{"formula": "cadmium antimonide", "sg": "Pbca", "experiment": "formation enthalpy -14 kJ/mol (298 K, thermochemical tables)", "xc": "PET-OMATPES (a learned potential that was trained on r2SCAN), at its own relaxed structure and not DFT's", "energy of formation [eV per atom]": -0.1}
{"formula": "cadmium tetraphosphide", "sg": "P2₁/c", "experiment": "a = 5.27, b = 5.19, c = 7.66 Å (X-ray diffraction, on the paper's own axes)", "xc": "r2SCAN-L", "lattice constant a [Å]": 5.296, "lattice constant b [Å]": 5.176, "lattice constant c [Å]": 7.671, "cell angle β [degrees]": 99.25}
{"formula": "B1 rubidium iodide", "experiment": "a = 7.34 Å (rock-salt, 298 K, powder X-ray diffraction)", "xc": "vdW-DF2", "lattice constant a [Å]": 7.475}
{"formula": "sodium bromate", "sg": "P2₁3", "experiment": "optical gap 4.85 eV (single crystal, fundamental absorption, indirect transitions, optical absorption)", "xc": "HSEsol", "computed band gap [eV]": 6.5}
{"formula": "stannite-type copper cobalt tin sulfide", "xc": "revPBE+D3", "remark": "D3 may have made this false; in its own antiferromagnetic order", "net moment [μB per atom]": 0.0}
{"formula": "hcp yttrium", "experiment": "volume 33.01 Å³/atom (diffraction)", "xc": "HSEsol", "volume [Å³ per atom]": 33}
{"formula": "tetraberyllium boride", "sg": "P4/nmm", "experiment": "volume 8.00 Å³/atom (diffraction)", "xc": "vdW-DF-cx", "volume [Å³ per atom]": 8}
{"formula": "cubanite (CuFe₂S₃)", "sg": "Pnma", "xc": "PBE+D3", "remark": "D3 may have made this false; in its own antiferromagnetic order", "net moment [μB per atom]": 0.0}
{"formula": "ytterbium telluride", "sg": "Fm-3m", "xc": "revTPSS", "energy of formation [eV per atom]": -1.6}
{"formula": "orthorhombic iridium monosilicide", "xc": "optB88-vdW", "net moment [μB per atom]": 0.0}
{"formula": "CeIn₃", "sg": "Pm-3m", "experiment": "a = 4.691 Å (diffraction)", "xc": "vdW-DF-cx", "lattice constant a [Å]": 4.638}
{"formula": "Ba₉SrTi₁₀O₃₀", "sg": "P4", "xc": "r2SCANh", "volume [Å³ per atom]": 13}
{"formula": "matlockite-type bismuth oxychloride", "experiment": "formation enthalpy -1.268 eV/atom (tetragonal, 298 K)", "xc": "PBE+D3", "energy of formation [eV per atom]": -1.4}
{"formula": "α-ferric oxide", "sg": "R-3c", "experiment": "formation enthalpy -196.5 kcal/mol, or -1.704 eV/atom (hematite, 298 K)", "xc": "DFT (PBE)", "energy of formation [eV per atom]": -1.3}
{"formula": "barium magnesium fluoride", "sg": "Cmc2₁", "experiment": "bulk modulus 60.65 GPa (orthorhombic, 293 K, adiabatic, Hill average of measured single-crystal constants, ultrasonic pulse)", "xc": "r2SCAN+D4, Reuss's bound, as under hydrostatic pressure", "bulk modulus [GPa]": 58}
{"formula": "Ba3V2O8", "sg": "R-3m", "experiment": "a = 5.762, c = 21.29 Å (Sr3(PO4)2 type, single crystal, X-ray diffraction)", "xc": "SCAN", "lattice constant a [Å]": 5.777, "lattice constant c [Å]": 21.311}